First-principles data

Q: What does PET-MAD-S 1.6 (machine-learned potential) give for MgCu₃S₂Se₂ (#156)?
A: The heat of formation is -0.54 eV/atom.

Q: What does r2SCAN give for CdSn₃Te₄ (#221) (remark: doubtful)?
A: The average DOS within approximately ±0.4 eV of the Fermi level is 0.115 states/eV per atom.

Q: What does PBE0 give for 3C-SiC (F-43m)?
A: The calculated lowest direct band-gap energy E_dir is 6.497 eV.
Measurements on it find a smallest direct gap of 6.0 eV (3C, 298 K).

Task: estimate the LDA result for ordered Sn₁.₅Si₀.₅C (#156) (under biaxial strain of +1.2% in the (0001) plane).
Answer: calculated energy band gap 0.00 eV

Task: estimate the PBE result for Ti3VO8 (Immm).
Answer: largest local magnetic moment (spin contribution) 0.853 μ_B

Task: estimate the PBEsol result for K2SeBr6 (Fm-3m).
Answer: G_VRH 7.33 GPa, Hill-averaged Young's modulus 18.92 GPa, elastic stiffness c11 21.87 GPa, elastic stiffness c12 11.69 GPa and elastic stiffness c44 9.35 GPa
In the lab, it shows a C11 of 23.2 GPa (Brillouin scattering / ultrasonics), a C12 of 13.5 GPa (Brillouin scattering / ultrasonics) and a C44 of 9.3 GPa (Brillouin scattering / ultrasonics).

Task: estimate the PET-OMAD-S (machine-learned potential) result for In₂Ga₂AlSb₅ (#20).
Answer: compression modulus 44 GPa

Task: estimate the r2SCAN result for Mg₆SeTe₅ (#65) (under biaxial strain of +2.4% in the (001) plane).
Answer: maximum first-shell bond length around tellurium 3.343 angstrom and (001) out-of-plane strain -1.381 %